Computed values

TaNbMn₂Ni₄ intermetallic (P4/mmm), uniaxial [001] strain of +0.5% by DFT-r2SCAN -> average volume per atom 12.7 Å³/atom
rhombohedral Bi2Se3 (R-3m), +0.5% uniaxial strain along [11-20] by GFN1-xTB (tight binding) -> average volume per atom 25.7 Å³/atom; vs experiment: unstrained Bi2Se3 (R-3m): volume 28.38 Å³/atom (diffraction)
HfZrSiP (P-6m2) by rSCAN -> density of electronic states g(E) within roughly 0.2 eV on either side of the Fermi level 0.596 states/eV per atom
rhombohedral perovskite LaCuO₃ by DFT-r2SCAN -> average volume per atom 11.5 Å³/atom; vs experiment: volume 11.54 Å³/atom (diffraction)
CoNi₂In intermetallic (P4/mmm) by MS-B86bl -> magnetic moment 0.62 μ_B/atom
TaAu₆Ag intermetallic (C2/m) by DFT-r2SCAN -> calculated density 17.55 g cm⁻³, ⟨dNN⟩ 2.858 Å, a-axis length 9.088 Å, b 4.139 Å, unit-cell parameter c 8.331 Å, cell angle beta (conventional cell) 117.3 °
C₂H₈N₂ (P2₁/c) by rVV10 -> average volume per atom 6.9 Å³/atom; vs experiment: volume 7.22 Å³/atom (296 K, diffraction)
SrCuO₂ (strontium copper oxide) (Cmcm), uniaxial [010] strain of -1% by HISS -> largest local spin magnetic moment μ_spin 0.765 Bohr magnetons, elastic strain energy 0.608 meV/atom, applied uniaxial stress (σ > 0 for tension) -1.437 GPa